Calculated properties

Within MS0, AsCuS (P-3m1, No. 164) is found to have a calculated band gap of 0.00 eV.
Within HLE16, CaS2Sn (P4/mmm, No. 123) (remark: doubtful) is found to have a mean electronic relative permittivity of 11.24 and a long-wavelength refractive index (mean over directions) of 3.352.
Within r2SCAN, ordered Cs0.5Rb0.5CaSb (P4mm, No. 99) is found to have a calculated smallest direct gap of 2.049 eV.
BrCs2I3Mg (Immm, No. 71) was studied in HISS, where its calculated band gap equals 4.35 eV.
Cu4SnSiS6 (Cm) (-3.6% biaxial strain in the (001) plane) was studied in GW (G₀W₀@PBEsol), where its calculated smallest direct gap equals 0.951 eV. Measurements on unstrained Cu2Sn0.5Si0.5S3 (alloy, Cc) find a band gap of 1.4 eV.
Within HISS, NaAgAl2S4 (I-4) (-1% biaxial strain in the (001) plane) is found to have a lowest optical phonon at the zone centre (negative if imaginary) of 64.66 cm⁻¹.
Within r2SCAN, HfZrMoIr (P4mm) is found to have a volume of 17.9 Å³/atom.
Mo2GaC MAX phase (P63/mmc) was studied in PET-OMat-S (machine-learned potential) (remark: without LO-TO splitting), where its highest zone-center phonon frequency equals 576 cm-1.